{"compound": "BiCdCl6Cs", "space_group": "P312, trigonal", "method": "DD-r2SCANH", "theoretical minimum direct energy gap [eV]": 6.747}
{"compound": "perovskite FeO3Sr", "system": "-1.5% (110) biaxial strain", "method": "rVV10", "total magnetic moment per atom [Bohr magnetons per atom]": 0.69, "measured": "unstrained FeO3Sr (Pm-3m): saturation moment per atom = 0.7 μB (in a saturating field, 4 K, pulsed-field magnetization along [111])"}
{"compound": "HfO3Zn", "space_group": "Pnma, orthorhombic", "method": "DFT-PBEsol", "cell volume per atom [Å^3/atom]": 11.2}
{"compound": "AgBiBr6Li2", "space_group": "R3, rhombohedral", "method": "DFT-r2SCAN", "unit-cell parameter a [Å]": 7.035, "unit-cell parameter c [Å]": 19.30, "density [g/cm³]": 4.880, "mean NN distance [Å]": 2.733, "minimum first-shell distance around Li [Å]": 2.669, "longest Li bond length in the first coordination shell [Å]": 2.931}
{"compound": "Mo3S4Se2", "space_group": "Cm", "system": "on the lattice of Hf3S4Se2", "method": "r2SCAN+rVV10", "total magnetic moment per atom [Bohr magnetons per atom]": 0.24}
{"compound": "Au2Pt", "space_group": "I4/mmm, tetragonal", "method": "AM05", "D(E) averaged from about 0.2 eV below to about 0.2 eV above E_F [states/eV per atom]": 0.420, "mean magnitude of the group velocity on the Fermi surface [10⁵ m/s]": 8.211}
{"compound": "Co2VZn", "space_group": "I4/mmm, tetragonal", "method": "DFT-PBEsol", "cell volume per atom [Å^3/atom]": 11.2}
{"compound": "GeMg2O8Si2", "space_group": "C2, monoclinic", "method": "DFT-HSE06", "theoretical energy band gap [eV]": 6.27}
{"compound": "La4S3Se3", "space_group": "Pmc21, orthorhombic", "method": "DFT-PBEsol", "cell volume per atom [Å^3/atom]": 25.6}
{"compound": "HfZr2SiO8", "space_group": "I-42m", "method": "DFT-PBEsol", "bulk modulus B [GPa]": 229}
{"compound": "Al2GaZr", "space_group": "I4/mmm, tetragonal", "method": "vdW-DF3-opt1", "cell volume per atom [Å^3/atom]": 17.3}
{"compound": "Ga2LaNi2", "space_group": "I4/mmm, tetragonal", "system": "in the unit cell of LaAg2Ga2", "method": "DFT (LDA)", "D(E) averaged from about 0.2 eV below to about 0.2 eV above E_F [states/eV per atom]": 0.796}
{"compound": "Sc3Tl2InSe6", "space_group": "C2/m", "method": "MS0", "remark": "doubtful", "CBM effective mass [mₑ]": 1.24}
{"compound": "Al2MgSe4", "space_group": "P-42m, tetragonal", "method": "PET-OMat-S+D3(BJ) (machine-learned potential)", "min. optical phonon freq. at Γ (imag. as negative) [cm⁻¹]": 78.19, "κ_l,avg (300 K) [W/m-K]": 9.734, "lattice contribution to the thermal conductivity normal to the c axis at 300 K [W/m-K]": 11.48, "c-axis κ_lat at 300 K [W/m-K]": 6.246, "direction-averaged lattice contribution to the thermal conductivity at 300 K with every element isotopically pure [W/m-K]": 10.16}
{"compound": "Hg7Se4Te3", "space_group": "R3m, rhombohedral", "method": "DFT-PBEsol", "cell volume per atom [Å^3/atom]": 24.6}
{"compound": "BaSnP2O8", "space_group": "C2/m", "method": "DFT-PBEsol", "min. optical phonon freq. at Γ (imag. as negative) [cm⁻¹]": 36.38}
{"compound": "Mg3YZn4", "space_group": "P4/mmm, tetragonal", "method": "PET-OMAD-S (machine-learned potential)", "Voigt–Reuss–Hill shear modulus [GPa]": 32.51, "Hill-averaged Young's modulus [GPa]": 81.83, "stiffness matrix element C11 [GPa]": 110.4, "stiffness matrix element C12 [GPa]": 13.18, "stiffness matrix element C13 [GPa]": 45.22, "stiffness matrix element C33 [GPa]": 79.81}
{"compound": "Pd2Sc3Zn", "space_group": "P4/mmm, tetragonal", "method": "DFT-r2SCAN", "unit-cell parameter a [Å]": 3.328, "unit-cell parameter c [Å]": 9.772, "density [g/cm³]": 6.337, "mean NN distance [Å]": 2.857}
{"compound": "BSb", "space_group": "R-3m", "method": "PET-OMat-S (machine-learned potential)", "cell volume per atom [Å^3/atom]": 18.8}
{"compound": "CuH2K", "space_group": "C2/m, monoclinic", "system": "+1% [001] uniaxial strain", "method": "DFT-PBEsol", "static dielectric constant": 9.8}
{"compound": "Mn4HgSeTe4", "space_group": "I-4", "method": "DFT-PBEsol", "remark": "not the ground state", "D(E) averaged from about 0.2 eV below to about 0.2 eV above E_F [states/eV per atom]": 0.435, "spin polarisation of the electronic states near the Fermi level [%]": -58.62, "maximum local spin moment [Bohr magnetons]": 4.297}
{"compound": "As2CaLaNi2", "space_group": "P-3m1, trigonal", "method": "MS1", "D(E) averaged from about 0.2 eV below to about 0.2 eV above E_F [states/eV per atom]": 0.367}
{"compound": "ScMoSnN", "space_group": "P-3m1", "method": "DFT-r2SCAN", "density [g/cm³]": 7.170, "mean NN distance [Å]": 2.367, "unit-cell parameter a [Å]": 3.282, "unit-cell parameter c [Å]": 13.58, "⟨d⟩ from the Mo site to its 3 NNs [Å]": 2.125}
{"compound": "Al2O4Zn spinel", "space_group": "Fd-3m, cubic", "method": "DFT-PBEsol", "highest phonon frequency at q = 0 for the cell used in the calculation [cm⁻¹]": 751.4}